Formula  Symmetry  Case  observed  Theory  Remark  Result
tetragonal CuPd5As  P4/mmm, No. 123  -  -  PBEsol  without LO-TO splitting  highest zone-center phonon 247 cm⁻¹
rhombohedral Ta5W2  R-3m, No. 166  -  -  LDA  -  density of states within about 0.2 eV of the Fermi level 0.933 states/eV per atom
spinel Sn3N4  Fd-3m, No. 227  -  band gap 1.6 eV (powder, soft X-ray absorption and emission spectroscopy)  GW (G₀W₀@r²SCAN)  -  calculated band gap 1.49 eV
Ti6Zn2As  P-62m  -  -  PBEsol  -  lowest optical phonon at the zone centre (negative if imaginary) 130.8 cm⁻¹
rhombohedral Sr2AsI  R-3m, No. 166  uniaxially strained by +1.5% along [1-100]  -  CHGNet 0.3.0+D3(BJ) (machine-learned potential)  -  energy relative to the unstrained cell 0.439 meV/atom; uniaxial stress, positive in tension 0.278 GPa
tetragonal HfPt2B2  I4/mmm, No. 139  -  -  r²SCAN  -  density of states within about 0.2 eV of the Fermi level 0.309 states/eV per atom
trigonal Zn2Ga  P-3m1, No. 164  -  -  PBEsol  doubtful: the k-mesh, or the interpolation on it, may be too coarse  density of states within about 0.2 eV of the Fermi level 0.256 states/eV per atom
rhombohedral ordered In0.2Al0.8P0.8As0.2  R3m, No. 160  -  -  PBEsol  -  formation energy -0.46 eV per atom
tetragonal PbSn4SeTe4  I4mm, No. 107  under biaxial strain of +2% in the (100) plane  -  N12  doubtful: the gap is so narrow that the bands may be crossed or inverted  calculated smallest direct gap 0.286 eV
rhombohedral ordered In0.5Al0.5P0.25As0.75  R3m, No. 160  -  -  r²SCAN+D3(BJ)  -  volume 24.6 Å³ per atom
rhombohedral CaSnSe2  R-3m, No. 166  -  -  PET-OMAD-S (machine-learned potential)  -  shear modulus (Hill average) 28.40 GPa; Young's modulus (Hill average) 71.92 GPa; elastic constant C11 83.62 GPa; elastic constant C12 26.74 GPa; elastic constant C13 40.28 GPa; elastic constant C33 80.52 GPa
orthorhombic WNi2  Immm, No. 71  under biaxial strain of -1% in the (001) plane  -  PBEsol  -  lowest optical phonon at the zone centre (negative if imaginary) 149.8 cm⁻¹
tetragonal Pd2Ag2Al  I4/mmm, No. 139  -  -  PET-MAD-S 1.6 (machine-learned potential)  without LO-TO splitting  highest zone-center phonon 314 cm⁻¹
Li2LaAlTe4  P2/m  -  -  r²SCAN  -  calculated band gap 0.51 eV
cubic LiMoOsIn  F-43m, No. 216  -  -  PET-MAD-S 1.6 (machine-learned potential)  without LO-TO splitting  highest zone-center phonon 391 cm⁻¹
La2Cu2Sn  Immm  -  -  r²SCAN+rVV10+SOC  -  density of states within about 0.2 eV of the Fermi level 0.694 states/eV per atom